Calculated properties

KTlCu₂Br₄ (space group I222)
functional: hybrid DFT (HSE06)
formation energy: -0.98 eV/atom

LaCoO₃ (space group Imma)
functional: HISS
remark: doubtful
calculated smallest direct gap: 3.690 eV
lab value: LaCoO3 (perovskite, R-3c): band gap = 0.8 eV (approximate value)

MgTiRuIr (space group Imm2)
functional: DFT (r2SCAN)
volume: 14.5 Å³/atom

Ni₃Ag₃Sn₂ (space group P6̄m2)
functional: SevenNet-l3i5 (machine-learned potential)
remark: without LO-TO splitting
highest zone-center phonon: 199 cm-1

BeZnSe₂ (space group I4̄2d)
functional: DFT (PBEsol)
formation energy: -0.73 eV/atom

CsLiSnBr₄Cl₂ (space group C2), -3% biaxial strain in the (001) plane, other dimensions held
functional: PET-MAD-S 1.6 (machine-learned potential)
energy relative to the unstrained cell: 7.100 meV/atom
mean in-plane stress, positive in tension: -1.165 GPa

BaRu₂GeP (space group I4mm)
functional: PET-OMat-S (machine-learned potential)
lowest optical phonon at the zone centre (negative if imaginary): 82.33 cm⁻¹

GaAl2P3 (space group Imm2)
functional: hybrid DFT (HSE06)
calculated band gap: 2.29 eV

ordered In₀.₇₅Al₀.₂₅P (space group I4̄2m), -0.8% biaxial strain in the (100) plane
functional: DFT (r2SCAN)
lattice constant c: 11.48 Å
density: 4.265 g/cm³
mean distance to the nearest neighbour: 2.439 Å
shortest distance from In to its first shell of neighbours: 2.541 Å
longest distance from In to its first shell of neighbours: 2.559 Å
strain normal to the (100) plane: 0.841 %

SrMgZn₂F₈ (space group Cmmm), +2.4% biaxial strain in the (001) plane, other dimensions held
functional: DFT (r2SCAN)
energy relative to the unstrained cell: 8.780 meV/atom
mean in-plane stress, positive in tension: 4.213 GPa

rhombohedral Sb, -0.5% biaxial strain in the (11-20) plane
functional: hybrid DFT (HSE06)
volume: 30.9 Å³/atom
lab value: unstrained Sb (R-3m): volume = 29.96 Å³/atom (4 K, diffraction)

D03 Mg₃Nd
functional: DFT (PBEsol)
lowest optical phonon at the zone centre (negative if imaginary): 164.1 cm⁻¹

Na₂Pd₃ (space group Immm)
functional: MACE-MPA-0 (machine-learned potential)
lowest optical phonon at the zone centre (negative if imaginary): 36.52 cm⁻¹

Sr₂LaFeO₆ (space group Fm3̄m)
functional: DFT (PBEsol)
remark: not the ground state
formation energy: -2.43 eV/atom

Co₃NiCu₈ (space group P3̄m1)
functional: DFT (PBEsol)
formation energy: 0.08 eV/atom

ZrGe₂O₆ (space group P3̄1m)
functional: DFT (PBEsol)
lowest optical phonon at the zone centre (negative if imaginary): 172.3 cm⁻¹
mean electronic relative permittivity: 4.712
long-wavelength refractive index (mean over directions): 2.171
birefringence (extraordinary less ordinary index): 0.010

fluorite-type CoSi2 (space group Fm-3m), +1% biaxial strain in the (111) plane
functional: DFT (r2SCAN)
density of states within about 0.2 eV of the Fermi level: 0.329 states/eV per atom
mean Fermi velocity: 7.728 10⁵ m/s
Drude plasma energy (mean over directions): 6.495 eV
Drude plasma energy (in the basal plane): 6.478 eV
Drude plasma energy (along c): 6.528 eV
resistivity times mean free path, ρλ (mean over directions): 9.398 10⁻¹⁶ Ω m²
lab value: unstrained CoSi2 (Fm-3m): plasma energy = 5.8 eV (optical)

ordered Na₁.₇₅Li₀.₂₅O (space group Imm2)
functional: DFT (PBEsol)
formation energy: -1.23 eV/atom

YHBrI (space group R3m)
functional: DFT-LDA
remark: without LO-TO splitting
highest zone-center phonon: 1094 cm-1

Ag₃TiAl₄ (space group P4/mmm)
functional: hybrid DFT (HSE06)
remark: without LO-TO splitting
highest zone-center phonon: 300 cm-1

TaAsSe (space group Pbcm)
functional: DFT (r2SCAN)
density of states within about 0.4 eV of the Fermi level: 0.500 states/eV per atom
shear modulus (Hill average): 59.47 GPa
Young's modulus (Hill average): 154.5 GPa
Poisson's ratio (Hill average): 0.299
longitudinal speed of sound in a polycrystal: 4.645 km/s
transverse speed of sound in a polycrystal: 2.489 km/s

CsRb₂ReO₄ (space group I4̄), +2.4% biaxial strain in the (001) plane
functional: DFT (PBEsol)
static dielectric constant: 10.3

BaSrCdAs2 (space group Cmc21), -2% biaxial strain in the (001) plane
functional: hybrid DFT (HSE06)
volume: 30.1 Å³/atom

ordered ZnSe₀.₅Te₀.₅ (space group R3̄m)
functional: DFT (PBEsol)
bulk modulus: 72 GPa